Computed values

formula  space group  case  functional  result  experiment
Bi1 F4 K1  P4/mmm  -  hybrid DFT (HSE06)  density 5.407 g/cm³; mean distance to the nearest neighbour 2.439 Å; lattice constant a 3.995 Å; lattice constant c 6.236 Å; mean distance from the K site to its 8 nearest neighbours 2.695 Å  -
BaSe<sub>2</sub>  No. 15  -  hybrid DFT (HSE06)  density 4.857 g/cm³; mean distance to the nearest neighbour 2.695 Å; lattice constant a 9.774 Å; lattice constant b 4.977 Å; lattice constant c 9.394 Å; β of the conventional cell 117.9 °  density 4.94 g/cm³ (ThC2 type, X-ray diffraction), a = 9.82, b = 4.929, c = 9.335 Å (powder, Guinier X-ray diffraction, on the paper's own axes)
ZrSnO<sub>4</sub>  No. 113  superlattice period 2 + 2  DFT (r2SCAN)  density 6.061 g/cm³; mean distance to the nearest neighbour 2.072 Å; lattice constant a 4.813 Å; lattice constant c 6.479 Å; mean distance from Sn to its 6 nearest neighbours 2.072 Å; mean distance from Zr to its 6 nearest neighbours 2.104 Å  -
HfZr<sub>2</sub>N<sub>4</sub>  No. 8  -  DFT (r2SCAN)  density 7.355 g/cm³; mean distance to the nearest neighbour 2.165 Å; lattice constant a 10.68 Å; lattice constant b 3.230 Å; lattice constant c 5.666 Å; β of the conventional cell 105.6 °  -
HfNi<sub>2</sub>Cu  No. 123  -  DFT (r2SCAN)  density 11.22 g/cm³; mean distance to the nearest neighbour 2.527 Å; lattice constant a 3.164 Å; lattice constant c 5.314 Å; mean distance from the Hf site to its 10 nearest neighbours 2.656 Å  -
Pd4Te  P-421c  -  DFT (r2SCAN)  density 10.71 g/cm³; mean distance to the nearest neighbour 2.596 Å; lattice constant a 5.453 Å; lattice constant c 5.773 Å; mean distance from Te to its 8 nearest neighbours 2.600 Å  Pd4Te (primitive cubic): density 11.4 g/cm³ (pycnometry)
Na4InI5  Immm  -  hybrid DFT (HSE06)  density 3.843 g/cm³; mean distance to the nearest neighbour 3.248 Å; lattice constant a 4.635 Å; lattice constant b 6.681 Å; lattice constant c 23.48 Å; mean distance from the In site to its 6 nearest neighbours 3.427 Å  -
Rh2Al3  I4/mmm  -  DFT (r2SCAN)  density 6.947 g/cm³; mean distance to the nearest neighbour 2.559 Å; lattice constant a 3.100 Å; lattice constant c 14.26 Å; mean distance from the Rh site to its 14 nearest neighbours 2.787 Å  -
SrPb2S3  P-3m1  -  DFT (r2SCAN)  density 6.107 g/cm³; mean distance to the nearest neighbour 2.998 Å; lattice constant a 4.247 Å; lattice constant c 10.41 Å; mean distance from the S site to its 6 nearest neighbours 3.004 Å  -
Ta<sub>2</sub>NbRe  No. 225  -  DFT (r2SCAN)  density 15.76 g/cm³; mean distance to the nearest neighbour 2.799 Å; lattice constant a 6.465 Å; mean distance from the Re site to its 8 nearest neighbours 2.799 Å  -
HfSiO4  P63mc  -  DFT (r2SCAN)  density 3.278 g/cm³; mean distance to the nearest neighbour 1.670 Å; lattice constant a 5.794 Å; lattice constant c 9.430 Å; mean distance from the Hf site to its 4 nearest neighbours 1.925 Å  HfSiO4 (zircon type (hafnon), I41/amd): density 6.95 g/cm³ (synthetic)
AgCd<sub>2</sub>Ga  No. 160  -  DFT (r2SCAN)  density 8.609 g/cm³; mean distance to the nearest neighbour 2.920 Å; lattice constant a 3.108 Å; lattice constant c 27.83 Å; mean distance from the Cd site to its 12 nearest neighbours 3.020 Å  -
GaP  No. 205  -  DFT (r2SCAN)  density 4.468 g/cm³; mean distance to the nearest neighbour 2.316 Å; lattice constant a 6.690 Å; mean distance from the P site to its 4 nearest neighbours 2.390 Å  GaP (F-43m): density 4.125 g/cm³ (polycrystal, pycnometer)
CaAg<sub>3</sub>Si<sub>2</sub>  No. 191  -  DFT (PBEsol)  density 6.213 g/cm³; mean distance to the nearest neighbour 2.715 Å; lattice constant a 5.645 Å; lattice constant c 4.067 Å; mean distance from the Si site to its 6 nearest neighbours 2.606 Å  -
ordered RbNa<sub>0.5</sub>Li<sub>0.5</sub>Te  No. 115  -  DFT (PBEsol)  density 3.709 g/cm³; mean distance to the nearest neighbour 3.234 Å; lattice constant a 5.025 Å; lattice constant c 8.086 Å; mean distance from the Te site to its 4 nearest neighbours 3.006 Å  -
CdIn<sub>2</sub>SiAs<sub>2</sub>P<sub>2</sub>  No. 42  -  hybrid DFT (HSE06)  density 4.877 g/cm³; mean distance to the nearest neighbour 2.407 Å; lattice constant a 8.331 Å; lattice constant b 8.367 Å; lattice constant c 11.37 Å; mean distance from As to its 4 nearest neighbours 2.561 Å  -